Q: What does HSE06 give for Zn3MgS4 (P-4m2, tetragonal)?
A: The calculated VBM–CBM gap is 3.59 eV.
Measurements on Zn0.75Mg0.25S (alloy, P63mc) find a band gap of 3.95 eV (film, 300 K, optical transmission).

Q: What does TPSS give for Hg2Cd3S5 (R3m, rhombohedral)?
A: The calculated VBM–CBM gap is 0.37 eV.

Task: estimate the HSE06 result for InGa3N4 (R3m) (+2.25% shear strain between [1-100] and [11-20]).
Answer: calculated VBM–CBM gap 1.69 eV
When In0.25Ga0.75N (alloy, wurtzite, P63mc) is measured, the band gap is 2.71 eV (film, spectroscopic ellipsometry).

Task: estimate the optB86b-vdW result for TiPtGeSi (Pmn2_1, orthorhombic).
Answer: calculated VBM–CBM gap 0.00 eV

Task: estimate the r2SCAN+D4 result for Al2In3N5 (I-4m2, tetragonal).
Answer: calculated VBM–CBM gap 0.87 eV
In experiments on Al0.40In0.60N (alloy, P63mc), the optical gap is 2.3 eV (film, 298 K, apparent gap, high residual carrier concentration, optical transmittance).

Task: estimate the DD-r2SCANH result for ZrSn2S3Se3 (P3m1) (+1% biaxial strain in the (0001) plane, other dimensions held).
Answer: calculated VBM–CBM gap 1.57 eV

Q: What does HSE06 give for Hg5Se4Te (R3m, rhombohedral) (-2.4% strain applied along the [0001] axis)?
A: The calculated VBM–CBM gap is 0.00 eV.

Task: estimate the HSE06 result for Sn5Ge2Si3 (Imm2, orthorhombic).
Answer: calculated VBM–CBM gap 0.00 eV

Q: What does HSE06 give for ZrNbAlC (P63mc)?
A: The calculated VBM–CBM gap is 0.00 eV.

Q: What does HSE06 give for PbO2 (C2/m, monoclinic) (P = 12 GPa)?
A: The calculated VBM–CBM gap is 0.00 eV.
Experiment gives PbO2 (β, P42/mnm) at ambient pressure an optical gap of 1.7 eV.

Task: estimate the GW (G0W0@PBEsol) result for TiSi2C3 (P3m1, trigonal).
Answer: calculated VBM–CBM gap 1.75 eV

Q: What does r2SCAN give for Au4AgZr (F-43m, cubic) (at the lattice parameters of ZrAgCu4)?
A: The calculated VBM–CBM gap is 0.00 eV.